First-principles data

## BeGeLi2O4 [C2221]
r2SCAN+rVV10 results
formation energy: -2.4 eV/atom

## O7P2V [C2/c]
PBE results
density ρ: 2.83 g cm⁻³
energy relative to the most stable decomposition products: 19 meV/atom
crystal binding energy relative to isolated atoms: 5.60 eV/atom

## B3Ga2O20P5 [C2]
r2SCAN results
cell volume per atom: 12 Å³ per atom

## Cr3LaO6 [C2/m]
r2SCAN+U results
net magnetization: 0.0 μB/atom

## NaHF2 [I-42d]
PBE results
formation energy: -2.2 eV/atom
lab value: NaHF2 (R-3m): formation enthalpy -920.5 kJ/mol (298.15 K, evaluated thermochemical table)

## lithium orthoniobate [P-43m]
HSE06 results
calculated band gap: 7.0 eV

## CsFeNbSe4 [I-4]
r2SCAN results
maximum magnetic moment on an individual atom: 3.30 μB
Js: 0.00 T
min(E_non-FM) − EFM: -6.7 meV per magnetic atom

## BiSSm [P4/nmm]
r2SCAN+rVV10 results
formation energy: -1.5 eV/atom

## FeK2Se2 [Ibam]
r2SCAN+rVV10 results
cell volume per atom: 28 Å³ per atom

## PRhY [P-62m]
r2SCAN results
dissimilarity of the filled rhodium d states to those of copper: 0.43 eV

## B3CaRe [P21/m]
r2SCAN results
formation energy: -0.4 eV/atom

## tin(IV) fluoride [I41/amd]
r2SCAN+rVV10 results
formation energy: -2.7 eV/atom
lab value: SnF4 (I4/mmm): formation enthalpy -1188 kJ/mol, or -2.463 eV/atom (298.15 K)